DFT results

Crystal & Symmetry & System & measured & Functional & Remark & Result \\
\hline
Ba$_2$SeH$_2$ & I4/mmm & +0.5% biaxial strain in the (100) plane & - & HISS & without LO-TO splitting & highest phonon wavenumber at q = 0 (without LO–TO splitting) 875 cm-1 \\
Cd2STe & Pmn21 & at 1 GPa & - & Stillinger-Weber (force field) & without LO-TO splitting & highest phonon wavenumber at q = 0 (without LO–TO splitting) 364 cm-1 \\
AgBiO$_2$ & P2$_1$/m & - & - & SevenNet-l3i5 (machine-learned potential) & - & ΔE (vs. C2/m phase) -18.22 meV/atom \\
ScBiO3 & R-3 & at 2 GPa & - & r²SCAN & without LO-TO splitting & highest phonon wavenumber at q = 0 (without LO–TO splitting) 584 cm-1 \\
GaAl$_3$P$_2$Sb$_2$ & P$\bar{4}$m2 & +2% uniaxial strain along [001], other dimensions held & - & r²SCAN & - & avg. NN distance r$_{NN}$ 2.509 Å; shortest center-to-vertex distance in the P coordination polyhedron 2.441 Å; largest P–ligand distance in the first coordination shell 2.447 Å \\
NiPt & R$\bar{3}$m & - & - & PBEsol & - & atomic volume 13 Å³ per atom \\
GaAl$_3$N$_4$ & P3m1 & +1.5% uniaxial strain along [0001], other dimensions held & Al0.75Ga0.25N (alloy, wurtzite, P63mc): band gap = 5.25 eV (film, 300 K, deep-UV photoluminescence) & r²SCAN & - & calculated band gap E$_g$ 3.7 eV \\
ZnAlB$_4$ & P6/mmm & on the lattice of MgAlB4 & - & PBEsol & - & electronic density of states near the Fermi level (within about 0.2 eV) 0.143 states/eV per atom \\
TiAlNb2O8 & C222 & - & - & TM & - & atomic volume 12 Å³ per atom \\
NbReSeTe$_3$ & P3m1 & - & - & r2SCAN+rVV10 & - & wavenumber of the lowest-lying optical phonon at the Brillouin zone centre (negative if imaginary) 24.07 cm-1 \\
Sr$_4$MgZnAl$_2$In$_4$ & P1 & - & - & r²SCAN & - & atomic volume 28 Å³ per atom \\
KNa$_4$CuO$_2$Se & P4/mmm & - & - & PBEsol & - & static k value 8 \\
C11b Cr$_2$Al & - & - & - & HISS & without LO-TO splitting & highest phonon wavenumber at q = 0 (without LO–TO splitting) 460 cm-1 \\
SrTl$_2$O$_2$ & R$\bar{3}$m & - & - & vdW-DF-C09 & - & atomic volume 20 Å³ per atom \\
Al$_4$N$_3$P & Pm & +1.5% biaxial strain in the (001) plane & - & r²SCAN & - & energy difference ΔE with respect to the unstrained lattice 5.283 meV/atom; ⟨σ$_∥$⟩ (tension positive) 4.460 GPa \\
SrAg$_2$S$_2$ & I4$_1$/amd & +2% uniaxial strain along [110] & - & r²SCAN & - & energy difference ΔE with respect to the unstrained lattice 0.993 meV/atom; uniaxial stress (+ tensile, − compressive) 0.664 GPa \\